DFT results

LAK run on IrRb2CsO4 in #119 finished: largest spin moment on one atom = 1.049 μB
PBEsol run on GaIn3Zn2Mg12 in #174, biaxial ε∥ = +1%, (10-10) plane finished: volume = 21.1 Å³/atom
HSE06 run on rock-salt cadmium(II) oxide (remark: doubtful) finished: calculated band gap = 0.84 eV; vs experiment: optical gap 2.29 eV (polycrystal, direct, Burstein-shifted, electron concentration 0.9 to 1.6e20 cm-3, photocurrent quantum yield spectra)
r²SCAN run on Ba3Sr3Pb2SiGe3 in C2 finished: bulk modulus = 34 GPa
r2SCAN+rVV10 run on C22H12Te4 in #2 finished: formation energy = 0.15 eV/atom
rVV10 run on C3H6N8 in #2 (remark: doubtful: the cell isn't fully relaxed) finished: mean electron effective mass = 4.17 m_e
PBEsol run on Sn2AgAuPd in #156 finished: lowest optical phonon at the zone centre (negative if imaginary) = 46.22 cm⁻¹
r²SCAN run on Ni2PtTiSi4 in #6 finished: shortest distance from Si to its first shell of neighbours = 2.283 Å, longest distance from Si to its first shell of neighbours = 2.647 Å
PET-OMat-S (machine-learned potential) run on GaCu2Hf2SiAs2 in #115 finished: elastic constant C44 = 65.47 GPa, Poisson's ratio (Hill average) = 0.286, longitudinal speed of sound in a polycrystal = 4.616 km/s, transverse speed of sound in a polycrystal = 2.528 km/s, elastic Debye temperature = 331.1 K
HSE06 run on Pb2GeO4 in I4/mmm, on the lattice of Ca2GeO4 finished: calculated smallest direct gap = 3.150 eV, median energy of the optical transitions = 7.886 eV
OFR2 run on HfTe in #187 finished: formation energy = -0.76 eV/atom
r²SCAN run on Fe2Ba2NaN3 in #15 finished: volume = 18.1 Å³/atom
PET-OMAD-S (machine-learned potential) run on Ag3AsS4 (silver thioarsenate) in #121 finished: bulk modulus = 62 GPa
GW (G₀W₀@r2SCAN) run on Ca3Ti2O7 in I4/mmm finished: calculated smallest direct gap = 4.118 eV; vs experiment: Ca3Ti2O7 (Cmc21): band gap 3.94 eV (single crystal, 300 K, optical absorption)
r²SCAN run on Cd8NbMn3 in #156, pressure: 10 GPa finished: net magnetic moment = 0.81 μB/atom
PBEsol run on GaRh2U2 in #127 finished: elastic constant C13 = 142.2 GPa, elastic constant C33 = 184.7 GPa, elastic constant C44 = 41.94 GPa, largest spin moment on one atom = 1.015 μB, Poisson's ratio (Hill average) = 0.394, longitudinal speed of sound in a polycrystal = 3.816 km/s
LDA run on Ni3V4 in #191 finished: calculated band gap = 0.00 eV
LDA run on ZnSnO2 in #99 finished: density of states within about 0.4 eV of the Fermi level = 0.149 states/eV per atom
SCAN+rVV10 run on PdCo3Pt in #44, keeping the FeCo3Pd lattice finished: calculated band gap = 0.00 eV
PBEsol run on Pt3YB2 in #191, keeping the YRu3B2 lattice finished: calculated band gap = 0.00 eV
PBEsol run on ordered KTe0.75Se0.25 in #6 finished: mean electron effective mass = 0.55 m_e
MACE-MPA-0+D3(BJ) (machine-learned potential) run on NS2 in #204 finished: volume = 22.9 Å³/atom
MACE-MPA-0 (machine-learned potential) run on MgCaS2 in #59 finished: volume = 21.8 Å³/atom
PET-OMat-S (machine-learned potential) run on SrCaRh2In8 in Pmm2 finished: formation energy = -0.41 eV/atom
LDA run on CoTeO in #129 finished: density of states within about 0.4 eV of the Fermi level = 0.734 states/eV per atom
PBEsol run on ordered Sr0.5Ca0.5O in #164 finished: static dielectric constant = 14.8
PBEsol run on Pt3Co in #221, biaxial ε∥ = +2%, (110) plane finished: density of states within about 0.2 eV of the Fermi level = 1.407 states/eV per atom, mean Fermi velocity = 3.151 10⁵ m/s, spin polarisation near the Fermi level = -44.09 %, largest spin moment on one atom = 2.071 μB, energy relative to the unstrained cell = 14.54 meV/atom, mean in-plane stress, positive in tension = 8.833 GPa; vs experiment: unstrained Pt3Co (Cu3Au type, Pm-3m): ordered moment 1.64 μB (for Co, atomically ordered)
HSE03 run on Pt2ScGe in #63 finished: volume = 16.6 Å³/atom
EAM (force field) run on FeTa7 in #229 finished: volume = 17.0 Å³/atom
PBEsol run on TaSiC2 in #156 finished: formation energy = 0.07 eV/atom
HSE06 run on ordered LaAl0.75In0.25 in #12 finished: formation energy = -0.53 eV/atom
HSE06+D3 run on C2Cl4N3P in #63 finished: volume = 20.6 Å³/atom